At the PBEsol level, the (11-20) surface of HgBiAs (R3m) (8.0 Å film) shows an electron affinity of 3.9 eV. At the TM level, the (001) surface plane of AlAg (#59) (film 18.9 angstroms in thickness) shows a theoretical band gap of 0.0 eV. At the PBEsol level, the (11-20) surface of Ga3AlN2P2 (R3m) (7.0 Å film) shows a theoretical band gap of 1.0 eV. At the HSE06 level, β-GaCuO$_2$ shows a theoretical widest gap near the Fermi level of 1.118 eV and a theoretical gap between filled and empty levels of 1.118 eV. In experiments on it, the optical gap is 1.47 eV (at an unstated temperature, by diffuse reflectance, on a powder). According to WC, the (110) surface plane of PdNaKSe$_2$ (#36) (film 7.1 angstroms in thickness) has an ionization potential of 3.5 eV. According to r2SCAN+D3(BJ), the (100) surface of Pd4AgSn (C2/m) (8.4 Å film) has a surface energy of 1.9 J/m². At the r2SCAN+rVV10 level, Ag$_{Sn}$ in Sn$_2$Ir (#225) (1 out of 16) shows a density of states within about 0.4 eV of the Fermi level of 0.455 states/eV per atom. According to PBEsol, F substituting for O (site 1 of 3) in Ba5Co5O14 (P-3m1) (1 in 14) has a net spin moment of the cell of 10 μB and a largest spin moment on one atom of 2.582 μB. At the PBEsol level, V$_{Ru}^{0}$ (9-fold site) in Ru$_4$NbY$_3$ (#123) (32 atoms/cell) shows a density of states within about 0.4 eV of the Fermi level of 0.641 states/eV per atom. At the r²SCAN level, V$_{Zn}^{0}$ (site 5 of 6) in Zn$_6$MgTe$_7$ (#160) (42 atoms/cell) shows a mean outward shift of the defect site's first shell of neighbours of -0.126 Å and a largest shift of a host atom of 0.142 Å. At the r2SCAN+rVV10 level, GaIn$_2$Sc$_2$N$_5$ (#71) (remark: doubtful) shows a hole mass (harmonic mean over directions) of 0.494 m_e. According to r²SCAN, the (101) surface plane of In$_5$ZnMg$_4$ (#123) (film 9.4 angstroms in thickness) has a surface energy of 0.6 J/m². According to PBEsol, the (110) surface plane of InZnPd$_2$ (#225) (film 4.4 angstroms in thickness) has a work function of 4.5 eV. At the MACE-MPA-0 (machine-learned potential) level, La3Bi2Te (P-3m1) (remark: without LO-TO splitting) shows a highest zone-center phonon frequency of 124 cm⁻¹. At the HSE06 level, Sn substituting for Cr in Cr2Si2O7 (C2/m) (1 in 6) (remark: not the ground state) shows a theoretical widest gap near the Fermi level of 1.561 eV, a theoretical gap between filled and empty levels of 1.235 eV, a net spin moment of the cell of 14 μB and a largest spin moment on one atom of 2.614 μB. At the vdW-DF-C09 level, K substituting for Sr in Sr2CuSi2O7 (P-421m) (1 in 8) (remark: doubtful: the moment doesn't fit the electron count, so bands are partly filled on this k-mesh) shows a theoretical widest gap near the Fermi level of 2.765 eV and a theoretical gap between filled and empty levels of 0.000 eV. At the PBEsol level, Si substituting for As in BaZrAs2O8 (P-3) (1 in 6) shows a net spin moment of the cell of 1 μB and a largest spin moment on one atom of 0.332 μB. At the r²SCAN level, Ba2CrO3F (P4/nmm) shows a largest spin moment on one atom of 2.455 μB. At the HSE06 level, the (100) surface plane of CrMoNb$_6$ (#139) (film 6.8 angstroms in thickness) (remark: doubtful: it includes the strain energy of another functional's geometry) shows a surface energy of 2.2 J/m². At the PBEsol level, Y$_4$ZnC$_2$Bi (#187) shows a lowest optical phonon at the zone centre (negative if imaginary) of 40.28 cm⁻¹. According to mBEEF, Pd$_{Ni}$ in NiIr$_9$Fe$_2$ (#123) (1 out of 4) (remark: doubtful: it includes the strain energy of another functional's geometry) has a substitution energy of -3.2 eV. According to MS0, Rb$_3$CsTeSSe$_4$ (#8) has a volume of 37 Å³ per atom. According to WC, the (100) surface plane of Cd$_3$Mg$_2$Te$_5$ (#44) (film 9.2 angstroms in thickness) has an ionization potential of 5.5 eV. At the N12 level, NbHfN$_2$ (#57) shows a density of states within about 0.4 eV of the Fermi level of 0.322 states/eV per atom. According to PET-MAD-S 1.6 (machine-learned potential), HfCu$_2$S$_3$ (#11) has a bulk modulus of 55 GPa. At the GW (G0W0 from r2SCAN) level, Ru$_{Al}$ in β-TiAl$_2$O$_5$ (#63) (1 out of 12) shows a theoretical widest gap near the Fermi level of 2.149 eV and a theoretical gap between filled and empty levels of 2.149 eV. At the rev-vdW-DF2 level, W substituting for Ta in D022 TaAl3 (I4/mmm) (1 in 9) shows a density of states within about 0.4 eV of the Fermi level of 0.211 states/eV per atom. According to rSCAN, GaHf$_6$Sb$_2$ (#189) has a density of states within about 0.4 eV of the Fermi level of 0.354 states/eV per atom. At the r²SCAN level, the (100) surface plane of BaS$_3$ (#41) (film 6.8 angstroms in thickness) shows an electron affinity of 3.1 eV. According to r²SCAN, Pt$_{Zn}^{0}$ (9-fold site) in Zn$_5$PtY$_2$ (#11) (32-atom supercell, elemental reference states) has a formation energy of -1.1 eV. At the PBEsol level, a neutral Sn-on-Pd antisite (site 1 of 4) in Pd9AuSn2 (P4/mmm) (24-atom cell, from the pure elements) shows a formation energy of -1.7 eV. According to rigid-ion Morse (force field), Fe2O3 (R-3c) has a volume of 10 Å³ per atom. In experiments on Fe2O3 (C2/c), the volume is 10.07 Å³/atom (293 K, diffraction).